[DFT-LDA] BAs (space group Fmm2): V/N = 18 Å3/atom [measured: BAs (F-43m): volume 13.63 Å³/atom (diffraction)]
[PBE+D3(BJ)] NbPtTe4 (space group P2/m, monoclinic): V/N = 26 Å3/atom
[DFT (PBE)] Ca4O5Zn (space group I4/mmm, tetragonal): V/N = 13 Å3/atom
[DFT (PBE)] ClCsO3 (space group Pmn21, orthorhombic), +4.5% biaxial strain in the (100) plane: V/N = 23 Å3/atom [measured: unstrained ClCsO3 (R3m): volume 19.67 Å³/atom (298 K, diffraction)]
[DFT-LDA] Co2CuS4 (space group Fd-3m, cubic), at 10 GPa: V/N = 13 Å3/atom [measured: Co2CuS4 (Fd-3m) at ambient pressure: volume 15.14 Å³/atom (diffraction)]
[DFT (PBE)] Al3InO8Zn2 (space group Cm, monoclinic), +2% uniaxial strain along [100]: V/N = 11 Å3/atom
[AM05] C2Cr3N (space group P-62m, hexagonal), +1.6% biaxial strain in the (0001) plane (remark: doubtful): V/N = 8 Å3/atom
[LAK] B20 CoGe (space group P213): V/N = 12 Å3/atom
[CHGNet 0.3.0 (machine-learned potential)] CrMoN2 (space group P63/mmc, hexagonal), +2.4% biaxial strain in the (0001) plane: V/N = 9 Å3/atom
[RPBE] sodalite-type MgO: V/N = 16 Å3/atom [measured: MgO (Fm-3m): volume 9.35 Å³/atom (300 K, diffraction)]
[PET-MAD-S 1.6 (machine-learned potential)] LaRu4P12 (space group Im-3), +0.5% uniaxial strain along [001]: V/N = 16 Å3/atom
[DFT (PBEsol)] GeSi2 (space group Cm), +1% uniaxial strain along [010]: V/N = 21 Å3/atom
[PBE+D3(BJ)] MoS3Se5W3 (space group P3m1, trigonal), -1.2% biaxial strain in the (0001) plane: V/N = 19 Å3/atom
[rev-vdW-DF2] Ga4SSe7Tl4 (space group Pm, monoclinic): V/N = 27 Å3/atom
[rVV10] GaIn3SSe3 (space group P3m1, trigonal), +1% biaxial strain in the (0001) plane: V/N = 29 Å3/atom
[rigid-ion Morse (force field)] cubic SrTiO3 (space group Pm-3m), -1.5% uniaxial strain along [001]: V/N = 12 Å3/atom [measured: unstrained SrTiO3 (Pm-3m): volume 11.91 Å³/atom (diffraction)]
[DFT (PBEsol)] I3InTl2 (space group Cmmm, orthorhombic), at 1.5 GPa: V/N = 33 Å3/atom
[DFT (PBE)] AsBrCaMg (space group Pmm2, orthorhombic): V/N = 33 Å3/atom
[rev-vdW-DF2] MoNbSi6W (space group Fmm2, orthorhombic): V/N = 14 Å3/atom
[PET-OMat-S (machine-learned potential)] Ge3N8Si3 (space group C2, monoclinic): V/N = 11 Å3/atom
[PET-MAD-S 1.6 (machine-learned potential)] C5Nb3TiW (space group R3m, rhombohedral): V/N = 11 Å3/atom
[DFT-LDA] β-AgBiSe2, +3.6% uniaxial strain along [11-20]: V/N = 23 Å3/atom [measured: unstrained AgBiSe2 (R-3m): volume 24.77 Å³/atom (diffraction)]
[DFT (PBEsol)] HfTi4C2N3 (space group R3m), -1% biaxial strain in the (0001) plane: V/N = 10 Å3/atom
[DFT (PBEsol)] Si4Ti3W (space group Pm, monoclinic): V/N = 14 Å3/atom
[DFT-LDA] Rb3CsCl3I (space group Pm-3m), +2% uniaxial strain along [110]: V/N = 38 Å3/atom
[PET-OMat-S (machine-learned potential)] CaP2Pd2 (space group I4/mmm, tetragonal), +3% biaxial strain in the (001) plane: V/N = 17 Å3/atom
[SevenNet-l3i5 (machine-learned potential)] diamond-cubic Ge: V/N = 24 Å3/atom [measured: volume 22.63 Å³/atom (diffraction)]
[PET-OMAD-S (machine-learned potential)] InGaAlP3 (space group Imm2): V/N = 22 Å3/atom
[DFT-LDA] gray selenium (Se): V/N = 23 Å3/atom [measured: volume 26.10 Å³/atom (diffraction)]
[r2SCAN meta-GGA] GeSi3 (space group P3m1, trigonal): V/N = 21 Å3/atom
[r²SCAN+rVV10] InGaSb2 (space group P3m1): V/N = 32 Å3/atom
[PET-OMAD-S (machine-learned potential)] O4SiZr (space group I41/amd, tetragonal), +0.5% biaxial strain in the (100) plane: V/N = 11 Å3/atom [measured: unstrained O4SiZr (I41/amd): volume 10.90 Å³/atom (diffraction)]